Simulation summary

Calculations on Y2TcRh5B2 (space group I4/mmm) with r2SCAN yield a bulk modulus B of 183 GPa.

Calculations on hydrogen in an interstitial position in B2AsP (space group I-42d, No. 122) with r2SCAN+rVV10, against HSE06's band edges yield a deepest defect energy level (above the VBM or below the CBM, whichever is closer) of 0.80 eV, a donor ionization energy of 0.80 eV, an acceptor energy level EA measured from the top of the valence band of 1.06 eV and an E_f(H_i⁺, EF = E_VBM) of 2.31 eV.

Calculations on a substitutional chromium impurity at the magnesium site in ordered Mg0.6Zn0.4O (space group C2/m, No. 12) with the study of a defect (r2SCAN, against HSE06's band edges) yield a ΔEf of the defect at midgap under optimal growth conditions for its formation of -0.21 eV.

With r2SCAN, we obtain for the CoAlO3(0001) surface (space group R3c, No. 161) (no spin) (remark: may be polar) a surface energy γ of 2.15 J/m².

With r2SCAN+rVV10, we obtain for Ta7O17 (space group Pmmm, No. 47) a magnetic moment of 0.00 μB/atom.

With r2SCAN, we obtain for Na5Y4Si4O17 (space group I-4, No. 82) an atomic volume of 12.1 A^3/atom.

With HSE06+D3, we obtain for TlDySe2 (space group R-3m, No. 166) a crystal density of 7.96 g/cm^3 and an energy above the lowest-energy combination of other phases of -38 meV atom⁻¹. Measurements on it find a density of 7.44 g/cm³ (α-NaFeO2 type, X-ray).

Calculations on Mg2CdTe3 (space group P42/mmc, No. 131) with r2SCAN+rVV10 yield a crystal density of 3.58 g/cm^3, an energy above the lowest-energy combination of other phases of 147 meV atom⁻¹ and a cohesive energy of the solid of 2.79 eV atom⁻¹.

Calculations on the K2ScSbSe4(01-15) surface (space group R-3m, No. 166) with r2SCAN+rVV10 yield a surface energy γ of 0.39 J/m².

Calculations on TlAg2Zn2(AsO4)3 (space group C2/c) with r2SCAN yield a magnetic moment of 0.00 μB/atom.

Calculations on the NiCu2Al3(10-10) surface (space group P-3m1, No. 164) (no spin) with r2SCAN yield a surface energy γ of 1.47 J/m².

Calculations on Cu2ZrSiS5 (space group C2) with r2SCAN yield an atomic volume of 20.7 A^3/atom.

Calculations on Er4Ir7Ge6 (space group Im-3m, No. 229) with r2SCAN yield a crystal density of 14.20 g/cm^3, an energy above the lowest-energy combination of other phases of -111 meV atom⁻¹ and a D(EF) of 0.29 per eV per atom.

Calculations on Cs2LiLuCl6 (space group Fm-3m, No. 225) with r2SCAN+rVV10 yield a formation enthalpy of -2.52 eV atom⁻¹.

With r2SCAN+rVV10, we obtain for YTiSbO6 (space group P312, No. 149) a CB to CB+1 separation ΔE at the CBM k-point of 0.76 eV, a smallest separation ΔE_min to the next band for near-edge hole states of 0.00 eV, a smallest principal effective mass of holes of 2.16 m₀, a mh* along the heaviest direction of 9.63 m₀, a magnitude of the exchange splitting of the valence band edge of 0.00 eV and a vertical energy spacing from the valence band edge to the next band below of 0.33 eV.

With r2SCAN+rVV10, we obtain for the (11-1) face of realgar (As4S4) (space group P21/c, No. 14) a surface energy γ of 0.16 J/m².

Calculations on MgB4 (space group Pnma, No. 62) with r2SCAN yield a formation enthalpy of -0.18 eV atom⁻¹. Experimentally, it has a formation enthalpy of -73.67 kJ/mol (calorimetry).

Calculations on ScVRu2 (space group P4/mmm) with derived from r2SCAN, and from the RPA on the lowest face (on RPBE's orbitals, with r2SCAN's relaxation) yield a product of shear modulus and interatomic spacing divided by the surface energy in the random phase approximation of 10.2.

With r2SCAN+rVV10, we obtain for Zn2(NH3)Se2 (space group Pmn21, No. 31) an atomic volume of 15.3 A^3/atom.

With HSE06, we obtain for NaAlSnP2 (space group R3m, No. 160) a computed minimum direct band gap of 2.32 eV.

Calculations on the CdAl2SiAs4(110) surface (space group I-4, No. 82) with r2SCAN+rVV10 (remark: may be polar) yield a surface energy γ of 0.89 J/m².

With r2SCAN+rVV10, we obtain for Zn2InGa2As3Te2 (space group C2, No. 5) an atomic volume of 25.7 A^3/atom.

Calculations on hydrogen in an interstitial position in Ni3Ga2Si (space group P-3m1, No. 164) with r2SCAN yield an interstitial hydrogen binding energy of -1.20 eV, a change in cell volume induced by one extra hydrogen atom of 6.3 Å³ and a net spin moment change of the simulation cell after inserting one hydrogen atom of 0.00 μ_B.

Calculations on Zr6ON6 (space group P3m1, No. 156) with r2SCAN yield a magnetic moment of 0.00 μB/atom.